Computed values

formula; space group; system; functional; remark; result; observed
AlGa5P6; No. 8; -; GGA-PBE; -; harmonic average of the effective mass of holes over crystal directions 0.232 m_e; -
As2BaNi2; No. 12; (001) biaxial strain, ε = +1%; GGA-PBE; -; "cell parameter a 12.58 angstrom; b 4.211 angstrom; length of lattice vector c 4.153 angstrom; mass per unit volume 6.487 g/cc; mean nearest-neighbour distance 2.584 angstrom; min. Ba–1NN distance 3.479 angstrom"; -
F2Hg; No. 225; at 2.5 GPa; DFT-LDA; -; harmonic average of the effective mass of holes over crystal directions 2.184 m_e; -
B1 AsLa; -; (001) biaxial strain, ε = -2%; MACE-MPA-0 (machine-learned potential); without LO-TO splitting; ω_max(Γ) 144 cm-1; -
Ge2HfNbO8; No. 21; uniaxial strain ε = -1.2% along [010]; GGA-PBE; -; "cell parameter a 5.523 angstrom; b 10.08 angstrom; length of lattice vector c 5.522 angstrom; mass per unit volume 5.885 g/cc; mean nearest-neighbour distance 1.987 angstrom; min. O–1NN distance 1.968 angstrom"; -
AgCl2Cu; No. 166; at 12 GPa; GGA-PBEsol; -; "cell parameter a 3.317 angstrom; length of lattice vector c 19.44 angstrom; mass per unit volume 6.518 g/cc; mean nearest-neighbour distance 2.448 angstrom; min. Cu–1NN distance 2.383 angstrom; d_max from Cu to its first coordination shell 2.383 angstrom"; -
AuO2Tl; No. 166; -; revPBE+D3(BJ); -; "DOS near EF (about ±0.2 eV) 0.309 states/eV per atom; average band velocity magnitude at EF 3.283 10⁵ m/s"; -
NbSe2SnTe2; No. 10; (001) biaxial strain, ε = -4.5%; r2SCAN meta-GGA; -; DOS near EF (about ±0.2 eV) 0.383 states/eV per atom; -
TiPb2S6; P-3m1; +1.5% biaxial strain in the (0001) plane; PBE+D3(BJ); -; "total energy per atom referenced to zero strain 3.568 meV/atom; direction-averaged in-plane stress σip (positive for tension) 1.704 GPa"; -
Al3GaS6; No. 148; -; SevenNet-l3i5 (machine-learned potential); -; "stiffness matrix element C44 21.38 GPa; VRH Poisson's ratio 0.291; longitudinal wave velocity of the polycrystalline aggregate 6.129 km/s; vt (polycrystal) 3.329 km/s; θD from the mean sound velocity 418.3 K"; -
HfSi6Ta2; No. 21; -; GGA-PBEsol; -; cell volume per atom 14.8 Å^3/atom; -
Ge; No. 139; -; DFT-LDA; -; "Hill shear modulus 37.33 GPa; VRH-averaged elastic modulus E 94.48 GPa; stiffness matrix element C11 109.7 GPa; stiffness matrix element C12 46.61 GPa; stiffness matrix element C13 38.21 GPa; stiffness matrix element C33 140.2 GPa"; Ge (Fd-3m): shear modulus 56.4 GPa (isotropic-solid value), Young's modulus 132 GPa
Sc2InAlN4; Cm; at 2.5 GPa; GGA-PBE; -; "cell parameter a 10.45 angstrom; b 3.148 angstrom; length of lattice vector c 5.429 angstrom; mass per unit volume 5.425 g/cc; mean nearest-neighbour distance 2.163 angstrom; min. N–1NN distance 2.104 angstrom"; -
HfTi2NbSi4; Pmmm; -2.4% biaxial strain in the (001) plane; MACE-MPA-0 (machine-learned potential); -; cell volume per atom 15.3 Å^3/atom; -
rutile O2Sn; No. 136; Pnnm starting model; rigid-ion Morse (force field); -; cell volume per atom 12.0 Å^3/atom; volume 11.91 Å³/atom (diffraction)
InCrO3; R3c; -1% biaxial strain in the (10-10) plane; GGA-PBE; -; magnetic moment 0.60 μB/atom; -